When the (100) surface of ZrCuSiP (P4/nmm) (5.3 Å film) is calculated with GGA-PBEsol, the work function is 4.69 eV. When the orthorhombic nickel monogermanide (001) surface (5.7 Å thick) is calculated with GGA-PBE, the work function is 4.04 eV. When the Mo₂W (001) surface (I4/mmm) (14.1 Å thick) is calculated with GGA-PBEsol, the work function is 3.98 eV. We ran WC on the body-centered cubic elemental potassium (001) surface (10.4 Å thick) and found that its work function is 2.23 eV. As measured, K (Im-3m) has a work function of 2.25 eV (mean of literature values). We ran r2SCAN meta-GGA on the (010) surface of CoPtGeSi (Pmc21) (12.1 Å film) and found that its work function is 4.65 eV. We ran vdW-DF-C09 on the (110) surface of W5Mo2 (C2/m) (8.6 Å film) and found that its work function is 4.26 eV. We ran PW91 on the C16 NiZr₂ (101) surface (8.2 Å thick) and found that its work function is 2.91 eV. We ran vdW-DF-C09 on a (10-10) film of CdO (about 12 Å thick, with Ni for the outermost Cd) and found that its work function is 5.12 eV. We ran GGA-PBEsol on the Mo₃V (010) surface (Cmmm) (6.6 Å thick) and found that its work function is 4.83 eV. When the Ta₂Nb₄C₃ (100) surface (C2/m) (8.1 Å thick) is calculated with AM05, the work function is 3.11 eV. When the AgCa (100) surface (Cmcm) (6.1 Å thick) is calculated with vdW-DF-C09, the work function is 2.54 eV. When a sheet of VSe2 (P-3m1) (4 layers) is calculated with r2SCAN meta-GGA (remark: not the ground state; doubtful), the work function is 5.07 eV. As measured, VSe2 (P-3m1) has a work function of 5 eV (film, 1 layer, 300 K, synchrotron photoemission). We ran GGA-PBE on the Rh₅Ir (100) surface (C2/m) (13.3 Å thick) and found that its work function is 5.09 eV. We ran GGA-PBE on the AlMoTi₂ (110) surface (Fm3̄m) (4.4 Å thick) and found that its work function is 4.19 eV. When a (010) film of InSn (about 10 Å thick ({110} on the underlying cubic axes), with Tl for the outermost In) is calculated with WC, the work function is 3.63 eV. We ran GGA-PBEsol on the WGeSi (100) surface (I4mm) (8.1 Å thick) and found that its work function is 4.91 eV. We ran GGA-PBEsol on the L12 GaFe₃ (111) surface (8.3 Å thick) and found that its work function is 4.94 eV. When the Cu2Sb-type manganese aluminum germanide (100) surface (P4/nmm) (9.6 Å thick) is calculated with GGA-PBEsol, the work function is 4.64 eV. We ran GGA-PBEsol on the FeB-type hafnium monosilicide (100) surface (Pnma) (17.1 Å thick) and found that its work function is 2.84 eV. When the (001) surface of Ru2Ir (C2/m) (12.5 Å film) is calculated with vdW-DF-cx, the work function is 4.97 eV. When the InSc₂N₃ (101̄0) surface (P3̄m1) (5.6 Å thick) is calculated with GGA-PBEsol, the work function is 2.96 eV. We ran GGA-PBEsol on the hexagonal close-packed technetium (0001) surface (8.8 Å thick) and found that its work function is 4.83 eV. When Tc (P63/mmc) is measured, the work function is 4.58 eV (polycrystal). We ran GGA-PBE on a thin (111)-oriented layer of InAg₃ (≈10 Å thick, Ag → Cd substitution at the outermost Ag sites) and found that its work function is 3.92 eV. When the Sn₂CuPt (112̄0) surface (P3̄m1) (8.2 Å thick) is calculated with GGA-PBEsol, the work function is 4.64 eV. When the zirconium dodecaboride (001) surface (Fm3̄m) (7.4 Å thick) is calculated with GGA-PBE, the work function is 5.35 eV. When the L12 Co₃Ti (111) surface (Pm3̄m) (10.2 Å thick) is calculated with GGA-PBEsol, the work function is 4.96 eV. When the InCuNi (112̄0) surface (P3m1) (6.3 Å thick) is calculated with GGA-PBE, the work function is 4.38 eV. When the (100) surface of B19 WIr (Pmma) (11.1 Å film) is calculated with r2SCAN meta-GGA, the work function is 5.04 eV. When a thin (111)-oriented layer of molybdenum (≈10 Å thick, Mo → Nb substitution at the outermost Mo sites) is calculated with GGA-PBE, the work function is 3.56 eV. When the WVN₂ (100) surface (Imm2) (7.0 Å thick) is calculated with vdW-DF-C09, the work function is 4.40 eV. We ran DFT-LDA on the L12 Cu₃Au (111) surface (4.3 Å thick) and found that its work function is 5.30 eV. We ran r2SCAN meta-GGA on P substituting for Te (site 5 of 6) in a sheet of InSb3Te6 (16.7% P) (remark: doubtful) and found that its work function is 5.15 eV.